First-principles data

rock-salt ScS (space group Fm-3m), (110) surface, 9.1 Å film by r²SCAN+rVV10 -> WF 3.0 eV
ordered In0.5Ga0.5N (space group Pmc2_1, No. 26), (010) slab, 11.7-Å-thick slab by PW91 -> calculated lowest direct bandgap 0.618 eV; vs observed: In0.5Ga0.5N (alloy, wurtzite, P63mc): band gap = 1.75 eV (film, 295 K, optical absorption)
Ti2NbCN2 (space group P-3m1, No. 164), (10-10) slab, 10.6-Å-thick slab by optB88-vdW (remark: doubtful: it includes the strain energy of another functional's geometry) -> surface energy γ 2.9 J m⁻²
VSn4S10 (space group C2/m) by PET-OMat-S+D3(BJ) (machine-learned potential) -> G_H 21.84 GPa, Young's modulus (Voigt–Reuss–Hill average) 54.53 GPa
ordered GaSb0.25P0.75 (space group P-43m, No. 215) by GGA-PBE -> Γ-point frequency of the computational cell's topmost phonon branch 323.9 1/cm
CdF2, film with its surfaces parallel to the (111) planes, thickness ~10 Å, Br replacing the outermost F atoms by HSE06@PBE -> calculated energy band gap 3.1 eV
InAlSb2 (space group P3m1), neutral Al-on-In antisite (site 1 of 3), 36-atom cell, from the pure elements by GGA-PBE (remark: doubtful: it includes the strain energy of another functional's geometry) -> defect formation enthalpy ΔH_f -0.4 eV
HfZrTiN3 (space group Imm2, No. 44), (010) slab, 4.4-Å-thick slab by r²SCAN -> average nearest-neighbor distance 2.159 Å, separation of the film's two opposite outermost atomic planes 2.488 Å, shortest nearest-neighbor distance 2.136 Å
TlInSe2 (space group I4/mcm, No. 140), (101) slab, 5.1-Å-thick slab by LDA -> ionisation energy 5.5 eV
ordered AlP0.75As0.25 (space group Cm, No. 8), (010) slab, 3.9-Å-thick slab by HSE06@PBE -> ionisation energy 6.4 eV
ordered Hf0.5Zr0.5O2 (space group Pc, No. 7), lanthanum atom occupying a zirconium lattice site (La_Zr), 1 of 4 replaced by B3LYP -> calculated maximum gap around the Fermi energy 3.884 eV, calculated occupied-unoccupied gap 2.034 eV, cell spin magnetic moment 1 Bohr magnetons, largest atomic spin magnetic moment 0.550 Bohr magnetons
WIrO4 (space group Cmmm, No. 65), (010) slab, 13.4-Å-thick slab by GGA-PBE -> calculated energy band gap 0.0 eV
LiAuI4 (space group P2_1/c, No. 14), two-dimensional crystal, 1L by PET-MAD-S 1.6 (machine-learned potential) (remark: doubtful: it includes the strain energy of another functional's geometry) -> heat of formation -0.7 eV/atom
tetragonal BaNi2As2, (100) slab, 12.2-Å-thick slab by GGA-PBE (remark: doubtful: it includes the strain energy of another functional's geometry) -> surface energy γ 0.6 J m⁻²
Sb4S3Se3 (space group Pmc21), sheet, 2 layers by HSE06@PBE -> calculated energy band gap 1.3 eV; vs observed: Sb4S3Se3 (alloy, Pnma): band gap = 1.33 eV (nanostructure, optical absorption)
GeSi2N4 (space group P2_1/m, No. 11), (010) slab, 5.9-Å-thick slab by r²SCAN -> calculated lowest direct bandgap 2.048 eV
InGa5P3As3 (space group P31m, No. 157), (10-10) slab, 12.0-Å-thick slab by PET-OMat-S (machine-learned potential) -> surface energy γ 0.5 J m⁻²
Na6Cl5Br (space group P2/m, No. 10), neutral sodium vacancy (V_Na) (site 4 of 4), 24-atom supercell, referenced to the pure elements by GGA-PBE -> defect formation enthalpy ΔH_f 4.6 eV
MoSSe (space group P-3m1, No. 164), two-dimensional crystal, 1L by r²SCAN+rVV10 (remark: doubtful) -> ionisation energy 5.5 eV
HfTiRuCu (space group P4mm) by GGA-PBEsol -> unit-cell edge length a 3.107 Å, cell parameter along the c axis 6.311 Å, theoretical density 10.66 g/cc, average nearest-neighbor distance 2.663 Å, shortest nearest-neighbor distance 2.625 Å
ordered Mg0.2Zn0.8S (space group I-4, No. 82), (100) slab, 8.6-Å-thick slab by r²SCAN+rVV10 -> calculated lowest direct bandgap 2.133 eV
half-Heusler MgNiBi by r²SCAN -> density of states within about 0.2 eV of the Fermi energy 0.493 states/eV per atom, mean magnitude of the group velocity on the Fermi surface 6.677 10⁵ m/s
BiSbSeTe2 (space group C2/m, No. 12) by PBE+D3(BJ) -> V/N 31 Å³/atom
Li3N (space group P6/mmm), (10-10) surface, 15.6 Å film by GGA-PBEsol -> ionisation energy 2.8 eV